Computed values

[PET-OMAD-S (machine-learned potential)] TaTi3Si3Ge (Pm): ΔEf = -0.51 eV per atom
[PBEsol] Zr2Si3C3Sn2 (R3m) (remark: doubtful: it includes the strain energy of another functional's geometry): ΔEf = 0.24 eV per atom
[PBEsol] KLiTaNbO6 (R3) (remark: doubtful: it includes the strain energy of another functional's geometry): ΔEf = -2.66 eV per atom
[PBE] Li2AgSn2 (I4_1/amd): ΔEf = -0.30 eV per atom
[r2SCAN] HfWO5 (Pmn2_1) (remark: doubtful: it includes the strain energy of another functional's geometry): ΔEf = -2.84 eV per atom
[LDA] BaS (P6_3/mmc), atoms initially in the NiAs-type arrangement: ΔEf = -2.15 eV per atom; vs experiment: BaS (Fm-3m): formation enthalpy -460 kJ/mol (298 K, tabulated standard enthalpy)
[PBE] Mn3NiP (P4/mmm) (remark: not the ground state; doubtful: it includes the strain energy of another functional's geometry): ΔEf = 0.28 eV per atom
[PBE] TaVCN (R3m) (remark: doubtful: it includes the strain energy of another functional's geometry): ΔEf = -0.89 eV per atom
[PBEsol] HfZrTi2Se8 (C222): ΔEf = -1.04 eV per atom
[PET-OMat-S (machine-learned potential)] PtAgCuCo (Pmmm): ΔEf = 0.15 eV per atom
[PW91] Rb2MoHgF6 (Fm-3m) (remark: doubtful: it includes the strain energy of another functional's geometry): ΔEf = -2.34 eV per atom
[PBE] Sr5Rh12Co2C10 (Fmmm): ΔEf = 0.15 eV per atom
[SevenNet-l3i5 (machine-learned potential)] CrMn2GaN (P4_2/mmc): ΔEf = -0.37 eV per atom
[PET-OMat-S (machine-learned potential)] Zr2V2GeSi (P4mm): ΔEf = -0.72 eV per atom
[SevenNet-0 (machine-learned potential)] BaCaHf2O6 (P4/mmm): ΔEf = -3.36 eV per atom
[PBEsol] ZrVSi2 (P2_1/m): ΔEf = -0.65 eV per atom
[LDA] Ni2Al (P-3m1) (remark: doubtful: it includes the strain energy of another functional's geometry): ΔEf = -0.54 eV per atom
[PBEsol] Ge3C (P3m1): ΔEf = 0.55 eV per atom
[WC] CuO (P6_3mc) (remark: doubtful: it includes the strain energy of another functional's geometry): ΔEf = -0.43 eV per atom; vs experiment: CuO (monoclinic, C2/c): formation enthalpy -155.2 kJ/mol (298 K)
[PBE] HfZrNb2O8 (Pmm2) (remark: doubtful: it includes the strain energy of another functional's geometry): ΔEf = -2.81 eV per atom
[PBE] HfRu2N3 (P-3m1): ΔEf = -0.16 eV per atom
[PBE] CsAu3NI (P3m1) (remark: doubtful: it includes the strain energy of another functional's geometry): ΔEf = 0.09 eV per atom
[LDA] ordered Ta0.5Nb0.5N (P3m1): ΔEf = -1.32 eV per atom
[LDA] ordered WS1.75Te0.25 (P3m1) (remark: doubtful: it includes the strain energy of another functional's geometry): ΔEf = -0.93 eV per atom